DFT results

PET-MAD-S 1.6 (machine-learned potential) predicts that LaScF6 (lanthanum scandium fluoride) in P2/m, No. 10 (remark: without LO-TO splitting) has a highest Γ-point phonon frequency of 509 cm^-1.
GGA-PBE predicts that HfTaC (hafnium tantalum carbide) in P3m1, No. 156 has a heat of formation of -0.63 eV per atom.
GGA-PBEsol gives tetragonal HfO2 (+2% biaxial strain in the (110) plane, other dimensions held) (remark: doubtful) a total energy per atom referenced to zero strain of 11.75 meV atom⁻¹.
PBE+D3(BJ) gives ZnPb3O4 in P4mm an a-axis length of 4.018 angstrom, a cell length c of 9.101 angstrom, a ρ_calc of 8.487 g cm⁻³, an average nearest-neighbor distance ⟨d_NN⟩ of 2.226 angstrom, a minimum first-shell distance around O of 2.041 angstrom and a longest O bond length in the first coordination shell of 2.355 angstrom.
r²SCAN gives a 2D form of InSbSe3 (remark: doubtful) an E_vac − E_VBM of 6.11 eV.
HSE predicts that a 2D form of HfSe2 (hafnium selenide) (on the lattice of HfS2) has an E_vac − E_VBM of 5.54 eV.
WC gives HfSiO4 in P-6m2 a cell volume per atom of 23.3 Å3/atom. In the lab, HfSiO4 (I41/amd) shows a volume of 10.73 Å³/atom (diffraction).
r²SCAN gives BaScInSi2 in Cmmm (+2.4% biaxial strain in the (001) plane) a DOS near E_F (about ±0.2 eV) of 0.414 states/eV per atom.
LDA gives Zn3HgSTe3 in Pmm2, No. 25 a B_0 of 58 GPa.
HSE06@PBE gives HgZnS2 in Cm (+1.6% biaxial strain in the (001) plane, other dimensions held) a calculated minimum direct band gap of 1.382 eV.
SevenNet-0 (machine-learned potential) gives intermetallic TaCo2Al in P4/mmm, No. 123 a B_0 of 186 GPa.
LDA gives WSeS in P-6m2, No. 187 (+2.4% biaxial strain in the (0001) plane) a direction-averaged hole mass m_h (harmonic mean) of 0.636 m₀.
HSEsol gives a 2D form of Zr2S3Se a calculated band gap of 1.43 eV.
PBEsol+D3(BJ) gives GaAl2NP2 in P3m1 (remark: doubtful: the gap is so narrow that the bands may be crossed or inverted) a calculated band gap of 0.06 eV.
PBE+D3 gives 2H-GaS (-2.25% biaxial strain in the (0001) plane, other dimensions held) a calculated minimum direct band gap of 1.991 eV. In experiments on unstrained GaS (P63/mmc), the smallest direct gap is 2.92 eV (modulated reflectance at room temperature).
PBE+D3(BJ) gives MgI2 in R-3m (+3% biaxial strain in the (0001) plane, other dimensions held) (remark: without LO-TO splitting) a highest Γ-point phonon frequency of 248 cm^-1.
RPBE predicts that Cd4SSe3 in Cm, No. 8 (+3% uniaxial strain along [010]) has an effective mass of electrons of 0.09 m₀.
r²SCAN+rVV10 predicts that intermetallic Fe2Co3Ni3 in P-4m2, No. 115 has a magnetization M of 1.60 μB per atom.
HSE06@PBE gives In6TeSSe4 in Cm, No. 8 (-3.6% biaxial strain in the (001) plane) a calculated minimum direct band gap of 1.895 eV.
RPBE predicts that MnSnSe3 (manganese tin selenide) in R3, No. 146 (no spin) has a calculated band gap of 0.00 eV.
GGA-PBEsol predicts that Ti2SiGe in Pmmm, No. 47 has a lowest q = 0 optical phonon frequency ν_opt (minus sign if imaginary) of 90.32 cm^-1.
GGA-PBEsol gives SnSiO4 in Cmmm, No. 65 (+1.5% biaxial strain in the (001) plane, other dimensions held) (remark: without LO-TO splitting) a highest Γ-point phonon frequency of 786 cm^-1.
GGA-PBE predicts that Fe3GaO6 in R3 has a magnetization M of 0.50 μB per atom.
HSE06@PBE predicts that RbSb2 (rubidium antimonide) in C2/m, No. 12 has a calculated minimum direct band gap of 1.200 eV.